Task: estimate the r²SCAN+rVV10 result for PaNaRbS<sub>3</sub> in #11.
Answer: absolute value of the spin moment μ<sub>S</sub> at the Pa site (SOC included) 0.80 μB and net spin moment with SOC 0.92 μB per formula unit

Q: What does r²SCAN give for the 193Ir Mössbauer spectrum of V3Ir2Pt in P4/mmm?
A: The Ir Mössbauer ΔE<sub>Q</sub> is 1.90 mm/s, the electric field gradient V<sub>zz</sub> at Ir is 12.3 ×10²¹ V/m² and the EFG asymmetry (Ir) is 0.00.

Task: estimate the r²SCAN with HSE06 band edges result for a Sc atom occupying a Zr lattice site in polar orthorhombic zirconia (in the growth that favours it most) (remark: further charges may be stable).
Answer: ΔH<sub>f</sub> (E<sub>F</sub> = E<sub>VBM</sub> + E<sub>g</sub>/2) -0.18 eV

Task: estimate the r²SCAN result for Zn<sub>4</sub>Rh<sub>5</sub>V in #123.
Answer: Curie point temperature 193 K

Task: estimate the r²SCAN result for La2Rh3IrGa4 in P-4m2.
Answer: electric field gradient V<sub>zz</sub> at Ir 9.12 ×10²¹ V/m² and EFG asymmetry (Ir) 0.00

Task: estimate the r²SCAN result for Ba3TiIr2O9 in P63/mmc.
Answer: density of states at the Fermi energy including spin-orbit interaction 0.17 per eV per atom

Task: estimate the r²SCAN result for PbAg<sub>2</sub>GeS<sub>4</sub> in #40.
Answer: vibrational Helmholtz free energy at 200 K -4 meV per atom

Task: estimate the DD-RSH-CAM result for V on Li's site in LiBeP in P4/nmm.
Answer: (+/0) level relative to the valence band maximum 1.45 eV and (+/0) level's depth below the conduction band minimum 0.48 eV

Task: estimate the r²SCAN result for Sr2CoAuN in P4/mmm.
Answer: modulus of the cobalt nuclear quadrupole coupling e²Qq/h 15.2 MHz, highest NQR transition frequency for Co 3.25 MHz, electric field gradient V<sub>zz</sub> at Au -4.97 ×10²¹ V/m², EFG asymmetry (Au) 0.00, modulus of the gold nuclear quadrupole coupling e²Qq/h 65.7 MHz and highest NQR transition frequency for Au 32.8 MHz

Q: What does r²SCAN+rVV10 give for C<sub>15</sub>H<sub>10</sub>Br<sub>2</sub>O in #2?
A: The mean atoms-in-molecules (AIM) charge on H is 0.13 e.

Task: estimate the r²SCAN + SOC result for CrN (chromium nitride) in #59.
Answer: magnetic anisotropy energy density 0.48 MJ/m³ and MAE 0.068 meV per magnetic atom

Q: What does r²SCAN give for SnZnAsP in #160?
A: The u<sub>rms</sub>,∥c(P, 298 K) is 0.102 Å and the P RMS displacement ⊥ c at 298 K is 0.096 Å.

Q: What does r²SCAN give for In<sub>2</sub>Mg<sub>2</sub>Ba<sub>3</sub> in #57?
A: The electric field gradient V<sub>zz</sub> at Mg is 1.87 ×10²¹ V/m², the EFG asymmetry (Mg) is 0.29, the modulus of the magnesium nuclear quadrupole coupling e²Qq/h is 9.02 MHz and the highest NQR transition frequency for Mg is 2.66 MHz.

Task: estimate the r²SCAN + SOC result for Y3MnGaS7 in P63.
Answer: m<sub>L</sub>(Mn) with spins along the c direction 0.006 μB and μ<sub>orb</sub> of Mn (spins ∥ a) 0.006 μB

Task: estimate the r²SCAN + SOC result for p-type carriers in Bi<sub>2</sub>SeS<sub>2</sub> in #166 (remark: The undoped crystal's own electrons and holes change the coefficient by 10 μV/K or more up to 10¹⁹ per cm³ at 600 K and up to 10²⁰ at 900 K, and the second set's often at heavier doping and lower temperature too. Those values, of which some even have their sign reversed, hang on the gap, and on giving electrons and holes the same relaxation time. r2SCAN usually makes a gap too narrow. HSE06 gives these bands a gap of 0.62 eV).
Answer: thermopower at 600 K for a doping level of 1e+18 cm⁻³ 63 μV/K

Q: What does r²SCAN give for 189Os Mössbauer spectroscopy of OsSmSi<sub>3</sub> in #107?
A: The osmium nuclear quadrupole coupling e²Qq is -4.81 mm/s, the electric field gradient V<sub>zz</sub> at Os is -6.76 ×10²¹ V/m² and the EFG asymmetry (Os) is 0.00.

Q: What does r²SCAN give for Cu<sub>2</sub>IrBa<sub>6</sub> in #58?
A: The electric field gradient V<sub>zz</sub> at Ir is 2.07 ×10²¹ V/m², the EFG asymmetry (Ir) is 0.61, the modulus of the iridium nuclear quadrupole coupling e²Qq/h is 40.8 MHz and the highest NQR transition frequency for Ir is 21.6 MHz.

Experiment gives AgGaS2 (I-42d) a band gap of 2.55 eV (chalcopyrite).
Task: estimate the G0W0 from r²SCAN result for chalcopyrite silver gallium sulfide in #122 (on the r2SCAN structure).
Answer: computed band-gap energy 2.59 eV

When Cu3KS2 (C2/m) is measured, the band gap is 1.46 eV (powder, UV-vis absorption).
Task: estimate the G0W0 from PBE result for Cu<sub>3</sub>KS<sub>2</sub> in #12 (on the r2SCAN structure).
Answer: computed smallest direct gap 1.44 eV

Task: estimate the r²SCAN + SOC result for CoNiPt4 in P4/mmm.
Answer: m<sub>L</sub>(Co) with spins along the c direction 0.080 μB, m<sub>L</sub>(Ni) with spins along the c direction 0.035 μB, orbital moment μ<sub>L</sub> of Co with magnetisation parallel to [110] 0.043 μB and orbital moment μ<sub>L</sub> of Ni with magnetisation parallel to [110] 0.010 μB

Task: estimate the r²SCAN + SOC result for p-type carriers in Mo<sub>2</sub>Se<sub>3</sub>S in #187 (remark: The undoped crystal's own electrons and holes change the coefficient by 10 μV/K or more up to 10¹⁹ per cm³ at 600 K and up to 10¹⁹ at 900 K, and the second set's often at heavier doping and lower temperature too. Those values, of which some even have their sign reversed, hang on the gap, and on giving electrons and holes the same relaxation time. r2SCAN usually makes a gap too narrow).
Answer: thermopower at 900 K for a doping level of 1e+18 cm⁻³ -24 μV/K

Task: estimate the r²SCAN+rVV10 with HSE06 band edges result for monoclinic SrSiO<sub>3</sub>(11-1) covered by tetragonal TaP(001) (remark: this method failed a lab check: a barrier's change between two metals on one substrate).
Answer: electron injection barrier 2.19 eV and hole injection barrier 4.26 eV

Q: What does r²SCAN+rVV10 with HSE06 band edges give for a trigonal Hf<sub>2</sub>N<sub>2</sub>S(0001)/hexagonal PbI<sub>2</sub>(0001) [4H polytype] junction (remark: this method missed its lab check)?
A: The CBO (Hf<sub>2</sub>N<sub>2</sub>S relative to PbI<sub>2</sub>) is 0.14 eV.

Task: estimate the r²SCAN result for SnTaRu<sub>2</sub> in #139.
Answer: fastest spin-wave speed 34 km s⁻¹